Simulation summary

With PET-MAD-S 1.6 (machine-learned potential), we obtain for BiLuLi2Te4 (P2/m) a V/N of 28.7 Å^3/atom.
With GAM, we obtain for SrBa (P-6m2) a V/N of 60.8 Å^3/atom.
With PET-OMAD-S (machine-learned potential), we obtain for HfTi3Rh4As4 (P-43m) a V/N of 16.9 Å^3/atom.
Calculations on AlCsSeS (Ama2) (+1% uniaxial strain along [001]) with PBEsol yield a V/N of 35.2 Å^3/atom.
Calculations on Sr2PN (Cm) with PET-OMAD-S (machine-learned potential) yield a V/N of 25.9 Å^3/atom.
Calculations on Pd3PtW2 (Pmm2) with BLYP yield a V/N of 15.9 Å^3/atom.
With LDA, we obtain for LaPdGa2Si (I4mm) a V/N of 18.6 Å^3/atom.
Calculations on wolframite indium tantalate (P2/c) (+1% biaxial strain in the (001) plane) with HSE12s yield a V/N of 12.0 Å^3/atom. Experiment gives unstrained InTaO4 (P2/c) a volume of 11.98 Å³/atom (diffraction).